Simulation summary

Experiment gives GaP (P63mc) a band gap of 2.19 eV (nanostructure, film, 10 K, photoluminescence excitation). At the GW (G₀W₀@PBEsol) level, hexagonal GaP (biaxially strained by +2% in the (10-10) plane) shows a calculated minimum direct band gap of 2.054 eV. Experiment gives unstrained KO3Cl (P21/m) a band gap of 8.0 eV (reflection and photoemission yield spectra). At the r2SCAN0 level, monoclinic KO3Cl (applied [100]–[010] shear of +0.75%) shows a calculated minimum direct band gap of 8.244 eV. At the DFT-PBE level, BiSbO4 [Cmmm] ([001] axis strained uniaxially by +0.8%) shows a calculated minimum direct band gap of 1.773 eV. At the DFT-PBEsol level, Pb3HfTi2O9 [P4mm] shows a calculated minimum direct band gap of 1.961 eV. At the PBEsol+D3 level, CaMgF2I2 [R-3m] (cell parameters taken from CaCdF2I2) shows a calculated minimum direct band gap of 3.211 eV. At the GFN1-xTB (tight binding) level, a freestanding sheet of ordered PtS0.5Se1.5 (biaxial strain ε∥ = +1.2%) shows a calculated minimum direct band gap of 1.208 eV. According to r2SCAN0, Ba2ZrTiO6 [Fm-3m] (at 5 GPa) has a calculated minimum direct band gap of 4.959 eV. According to rev-vdW-DF2, W2Mo2S7Se [Cm] (biaxially strained by +2.4% in the (100) plane) has a calculated minimum direct band gap of 1.245 eV. When Ga2O3 (R-3c) is measured, the smallest direct gap is 5.3 eV (α (corundum)). According to DFT (LDA), α-Ga2O3 [R-3c] has a calculated minimum direct band gap of 2.953 eV. At the MS2 level, LiSbF6 [R-3] shows a calculated minimum direct band gap of 5.781 eV. In the lab, unstrained AlAs (zincblende, F-43m) shows a smallest direct gap of 2.95 eV (300 K). According to PBEsol0, wurtzite AlAs (cell parameters taken from GaAs) has a calculated minimum direct band gap of 3.200 eV. At the PBE0@PBE level, KMgSb [P4/nmm] (on the lattice of KMgBi) shows a calculated minimum direct band gap of 2.413 eV. According to DFT-r2SCAN, LiNbO2 [P63/mmc] has a calculated minimum direct band gap of 1.835 eV. According to PBE0@PBE, KLiBi2O6 [R32] has a calculated minimum direct band gap of 1.536 eV. Experimentally, CdZnSe2 (alloy, F-43m) has a band gap of 2.1 eV (experimental value quoted from Adachi's 2009 compilation). According to HSE06@PBE, CdZnSe2 [R3m] has a calculated minimum direct band gap of 1.593 eV. According to MS2, GeTeO4 [Cmmm] (at 15 GPa) has a calculated minimum direct band gap of 1.679 eV.